monoclinic ZrTaVSi6 (space group P2) by PW91 → DOS within ~0.4 eV of EF 0.304 states/eV per atom
GeSi2N4 (space group P21/m), neutral N interstitial, 28-atom cell, from the pure elements by PBE (remark: doubtful: it includes the strain energy of another functional's geometry) → energy of formation 4.92 eV
rhombohedral PbSnSTe (space group R3m) by SevenNet-l3i5 (machine-learned potential) → volume per atom 29.6 Å^3/atom
trigonal InAl2P2As (space group P3m1) by HSE06@PBE → calculated widest DOS gap near the Fermi level EF 1.421 eV, calculated electronic gap between occupied and empty levels 1.421 eV
hexagonal TiP (space group P6_3/mmc), neutral H interstitial, 32-atom cell, P-rich growth conditions by PBEsol → energy of formation 0.66 eV
rhombohedral InGaS3 (space group R3c) by LDA → C33 135.2 GPa, C44 20.27 GPa, Hill-averaged Poisson ratio 0.361, polycrystalline longitudinal sound velocity 5.206 km/s, speed of sound (shear waves, polycrystal) 2.426 km/s, Debye temperature derived from elastic moduli 302.8 K
Mg2CdHg2S5 (space group I-4m2), (100) surface, 8.2 Å film by HSEsol (remark: doubtful: the cells may differ in a second way, such as a distortion that only some of them made, so their differences needn't come from the stated change) → electron affinity (EA) 4.06 eV
tetragonal Si7C (space group P-4m2) by PBE → DOS within ~0.4 eV of EF 0.075 states/eV per atom
tetragonal CsO2 (space group I4/mmm) by PBE+D3 → volume per atom 25.0 Å^3/atom; vs experimental value: volume = 24.55 Å³/atom (diffraction)
orthorhombic CdAs(001) surface (space group Pbca), 4.1 Å thick film by r2SCAN (remark: doubtful: it includes the strain energy of another functional's geometry) → surface energy σ 0.46 J/m²
Cr3C2 (space group Pnma), P substituting for C (7-fold site), 12.5% P by PBE → DOS within ~0.4 eV of EF 0.774 states/eV per atom
AlGaAsN (space group Pmm2) by PBEsol → DOS within ~0.4 eV of EF 0.151 states/eV per atom, enthalpy of mixing ΔH_mix from the P-4m2 end members Ga2AsN and Al2AsN -3.185 meV/atom
SnTe2, two-dimensional crystal by PBEsol → DOS within ~0.4 eV of EF 0.503 states/eV per atom
Hf2CuAl3 (space group Cm) by PBEsol → lattice parameter a 9.707 Å, length of lattice vector b 4.290 Å, lattice parameter c 6.217 Å, ρ_calc 8.345 g/cm³, ⟨dNN⟩ 2.592 Å, β (conventional cell) 129.6 °
AgCu, (001) film, about 9 Å thick by optB86b-vdW → work function 4.67 eV
trigonal CrMoCN (space group P3m1) by PBE (remark: doubtful) → volume per atom 9.3 Å^3/atom
rock-salt YAs(001) surface (space group Fm-3m), 17.5 Å thick film by PBEsol → calculated band-gap energy 0.00 eV
trigonal AgCuI2(11-20) surface (space group P3m1), 6.5 Å thick film by PBEsol → calculated direct band gap 1.964 eV
GaNbO4 (space group C2/m), (100) surface, 17.9 Å film by LDA (remark: doubtful: it includes the strain energy of another functional's geometry) → surface energy σ 1.48 J/m²
orthorhombic SrPbTi2O6 (space group Pmm2), Nb-on-Ti substitution, 1 in every 8 substituted by PBEsol → calculated widest DOS gap near the Fermi level EF 2.207 eV, calculated electronic gap between occupied and empty levels 0.000 eV; vs experimental value: Pb0.5Sr0.5TiO3 (alloy): optical gap = 3.55 eV (film)
monoclinic BiSbTe3 (space group P2/m), two-dimensional crystal, layer count 1 by PBEsol+D3 (remark: doubtful: it includes the strain energy of another functional's geometry) → formation energy per atom -0.07 eV/atom
tetragonal Li6VBr7Cl (space group I4mm) by PBEsol → calculated band-gap energy 1.21 eV
hexagonal FeSi (space group P6_3/mmc) by PBEsol → DOS within ~0.2 eV of EF 0.760 states/eV per atom, average band velocity magnitude at EF 3.655 10⁵ m/s, spin polarisation in the vicinity of the Fermi level -5.37 %, largest local spin magnetic moment μ_spin 0.836 μ_B
orthorhombic Cd3Se2Te(110) surface (space group Cmc2_1), 13.0 Å thick film by PBEsol → ionization potential (IP) 5.58 eV